Formula  Symmetry  System  experimental value  Method  Remark  Result
ordered In0.4Ga0.4Al0.2As  R3m, no. 160  -  -  PET-MAD-S 1.6 (machine-learned potential)  -  lowest ω_opt(Γ) (< 0 if imaginary) 36.65 cm⁻¹
ordered CsTa0.5Nb0.5O3  Fm-3m, no. 225  at 2.5 GPa  -  DFT (LDA)  -  theoretical bandgap 1.47 eV
ordered ZnS0.6Se0.4  R3m, no. 160  +4.5% shear strain between [11-20] and [1-100]  -  DFT-PBEsol  -  theoretical bandgap 1.27 eV
In3PAsSb  Imm2  -  -  PET-OMAD-S+D3(BJ) (machine-learned potential)  -  formation enthalpy -0.06 eV per atom
MnNbP2  P-3m1, no. 164  at 4.5 GPa  -  MACE-MPA-0 (machine-learned potential)  -  cell volume per atom 13.9 A^3/atom
ordered InTe0.5Se0.5  R3m, no. 160  -  -  r²SCAN+D3(BJ)  -  hole conductivity effective mass (directional harmonic mean) 0.168 m₀
AlB5N5P  P3m1  -  -  DFT (LDA)  -  DOS within ~0.4 eV of EF 0.145 states/eV per atom
MoN2Zr  P-6m2, no. 187  -  -  MS2  doubtful: it includes the strain energy of another functional's geometry  formation enthalpy -0.94 eV per atom
Sr2Co2O5  P4/mmm  spins ferromagnetic  Sr2Co2O5 (Ima2): volume 13.36 Å³/atom (diffraction)  DFT-PBEsol  -  cell volume per atom 11.9 A^3/atom
Al2SeS  P3m1  -  -  PBE+D3(BJ)  -  cell volume per atom 22.9 A^3/atom
PtSi  F-43m  -  PtSi (Pnma): volume 14.95 Å³/atom (diffraction)  PET-OMat-S (machine-learned potential)  -  cell volume per atom 19.9 A^3/atom
CInScTa  P3m1, no. 156  P3m1 order with 17% unlike pairs  -  RPBE  doubtful: it includes the strain energy of another functional's geometry  relative energy vs. the P-6m2 ordering with 33% heteroatomic pairs 33.55 meV/atom